Computed values

Task: estimate the DFT (r2SCAN) result for PbCdSSe [R3m] (remark: doubtful: it includes the strain energy of another functional's geometry).
Answer: E_f -0.61 eV/atom

Q: What does EAM (force field) give for monoclinic TaW₂Mo₂ [C2/m]?
A: The lowest zone-center optical phonon frequency (negative if imaginary) is 99.65 1/cm.

Q: What does DFT (r2SCAN) give for orthorhombic Ba₃Zr₂SnO₉ [Cmmm] (remark: doubtful: it includes the strain energy of another functional's geometry)?
A: The E_f is -3.25 eV/atom.

Q: What does DFT (r2SCAN) give for PtPdGeSi [Pmn21]?
A: The N(E) within ~0.4 eV of E_F is 0.254 states/eV per atom.

Q: What does DFT (PBE) give for the (001) surface of NbAl12 [Im-3] (11.4 Å film)?
A: The workfunction is 4.12 eV.

Task: estimate the DFT (PBE) result for monoclinic TiSiGe [P2/c] (remark: doubtful: it includes the strain energy of another functional's geometry).
Answer: E_f -0.43 eV/atom

Task: estimate the PET-MAD-S 1.6 (machine-learned potential) result for B substituting for Si (site 2 of 2) in VSiC2 [P3m1] (1 in 8).
Answer: substitutional energy 1.73 eV

Task: estimate the DFT (r2SCAN) result for a neutral S-on-Se antisite in Cd2SSe [P-4m2] (32-atom cell).
Answer: average outward relaxation of the first-neighbor shell around the defect -0.085 Å and maximum host-atom displacement 0.085 Å

Task: estimate the PBEsol+D3(BJ) result for tetragonal ordered Ga₀.₂Al₀.₈P [I-4] (remark: doubtful).
Answer: m_e* 0.33 mₑ

Q: What does DFT (PBE) give for cubic VRuSi [F-43m]?
A: The N(E) within ~0.2 eV of E_F is 1.491 states/eV per atom and the ⟨v_F⟩ is 2.301 10⁵ m/s.

Task: estimate the PBE+D3(BJ) result for a sheet of HfPt2S6 [C2/m] (1 layer) (remark: doubtful).
Answer: hole conductivity effective mass (directional harmonic mean) 0.316 mₑ

Q: What does SevenNet-0 (machine-learned potential) give for Sn2Si3Ge5 [P3m1]?
A: The V/N is 24.8 A^3/atom.

Task: estimate the PBE+D3(BJ) result for the (110) surface of cubic copper monotelluride (CuTe) [Fm-3m] (slab thickness = 5.7 Å).
Answer: N(E) within ~0.2 eV of E_F 0.761 states/eV per atom

Task: estimate the DFT-LDA result for Si substituting for As in zinc-blende GaAs [F-43m] (1 in 16).
Answer: theoretical HOMO-LUMO energy gap ΔE_HL 0.000 eV

Task: estimate the HSE06+D3(BJ)-ATM result for Ga4Te3S [P3m1].
Answer: theoretical band gap 0.91 eV

Task: estimate the HSE06@PBE result for the (100) surface of tetragonal NbNO [I4₁md] (slab thickness = 5.9 Å).
Answer: IP 7.00 eV

Task: estimate the hybrid DFT (HSE06) result for the neutral V_Br defect in hexagonal cesium calcium bromide (CsCaBr₃) [P6₃/mmc] (30-atom host supercell).
Answer: theoretical largest gap near E_F 3.821 eV, theoretical HOMO-LUMO energy gap ΔE_HL 1.070 eV, total spin magnetic moment of the cell 1 Bohr magnetons and highest spin magnetic moment among all atomic sites 0.061 Bohr magnetons

Q: What does DFT (PBE) give for ReTe2 [Pa-3] (remark: doubtful)?
A: The N(E) within ~0.4 eV of E_F is 0.986 states/eV per atom.

Q: What does DFT (PBE) give for tetragonal barium zirconate (BaZrO₃) [I4/mcm]?
A: The V/N is 15.1 A^3/atom.
In experiments on BaZrO3 (Pm-3m), the volume is 14.73 Å³/atom (diffraction).

Q: What does rev-vdW-DF2 give for a two-dimensional structure of monoclinic WMoS₂Se₂ [Pm] (1L)?
A: The IP is 5.67 eV.

Task: estimate the DFT (r2SCAN) result for the neutral V_Pt defect in hexagonal RuPt [P-6m2] (36-atom host supercell).
Answer: average outward relaxation of the first-neighbor shell around the defect -0.073 Å and maximum host-atom displacement 0.094 Å

Q: What does SevenNet-l3i5 (machine-learned potential) give for K4HfZrF12 [C2]?
A: The V/N is 15.1 A^3/atom.

Task: estimate the HSE06@PBE result for the (11-20) surface of rhombohedral caesium oxide (Cs₂O) [R-3m] (slab thickness = 6.4 Å).
Answer: IP 3.30 eV

Task: estimate the HSEsol result for the (11-20) surface of rhombohedral Y₃AlN₄ [R-3m] (slab thickness = 5.0 Å).
Answer: theoretical direct band gap 0.902 eV